Calculated properties

crystal & space group & functional & atomic volume [Å³/atom] & measured \\
\hline
ordered In$_{0.5}$Al$_{0.5}$Sb & R3m & r²SCAN & 32.2 & - \\
defect chalcopyrite zinc gallium sulfide & - & r2SCANh & 20.9 & - \\
LiLa2RuO6 & P21/c & HSE06 & 12.3 & volume 12.20 Å³/atom (diffraction) \\
Bi$_2$Ni$_2$ZrMg & P$\bar{4}$m2 & r²SCAN & 20.1 & - \\
NbK$_2$I$_4$F$_2$ & I4/mmm & r2SCAN+rVV10 & 32.8 & - \\
antiperovskite InNi$_3$N & - & r2SCAN+rVV10 & 11.2 & - \\
Ni$_3$SrGe$_2$ & P6$_3$/mmc & r²SCAN & 16.6 & - \\
Sr3IrI3 & I4132 & r2SCAN+rVV10 & 36.7 & - \\
PuLiSb & P6$_3$/mmc & PBE & 23.5 & - \\
Ce₃CuGa₂Al₃ & #189 & PBE & 21.2 & - \\
SnNi$_2$Li & Pm$\bar{3}$m & r²SCAN & 13.4 & SnNi2Li (Fm-3m): volume 13.25 Å³/atom (diffraction) \\
KGdC$_2$O$_6$ & C2/c & r²SCAN & 13.3 & - \\
CoCaN & P4/nmm & r²SCAN & 14.5 & - \\
CuTiBr4 & P21 & r2SCAN+U+rVV10 & 25.4 & - \\
tellurium & I4/mcm & PBE & 39.1 & Te (P3121): volume 33.99 Å³/atom (diffraction) \\
Mo3TeSe3 & R-3 & r2SCAN+rVV10 & 22.1 & - \\
Hf$_2$FeCaCs$_2$F$_{14}$ & Amm2 & r2SCAN+U & 16.1 & - \\
WMnBr$_5$ & C2/m & r2SCAN+U+rVV10 & 30.1 & - \\
InFeNa$_2$O$_4$ & P2/m & r2SCAN+U & 11.5 & - \\
TcAl4 & Im-3m & r²SCAN & 19.2 & - \\
Bi$_4$IrBr$_2$ & I4/m & PBE & 37.7 & - \\
Mg$_4$BaSiAs$_2$ & R$\bar{3}$m & r2SCAN+rVV10 & 24.6 & - \\
MnZn$_4$Se$_5$ & Cm & r²SCAN & 23.2 & - \\
Ba3Bi2TeO9 & P-3 & r²SCAN & 16.6 & Ba3Bi2TeO9 (P-3c1): volume 16.41 Å³/atom (diffraction) \\
Ca2Zn2TiN4 & R-3m & r²SCAN & 11.9 & - \\
gadolinium trichloride & P6$_3$/mmc & r²SCAN & 22.6 & GdCl3 (P63/m): volume 24.09 Å³/atom (diffraction) \\
Bi$_3$ZnSm$_5$ & P6$_3$/mcm & r²SCAN & 28.4 & - \\
Ca$_3$SeS$_2$ & I4/mmm & HSEsol & 23.5 & - \\
Cs2Zn3As3 & P-62m & PBE & 35.3 & - \\
Mn2SiO4 & I-42m & r²SCAN & 13.4 & Mn2SiO4 (Pnma): volume 11.62 Å³/atom (diffraction) \\
ellisite (Tl$_3$AsS$_3$) & R3m & r2SCAN+rVV10 & 26.9 & volume 26.41 Å³/atom (diffraction) \\
disodium carbonate & C2/m & PBE & 12.0 & volume 11.52 Å³/atom (diffraction) \\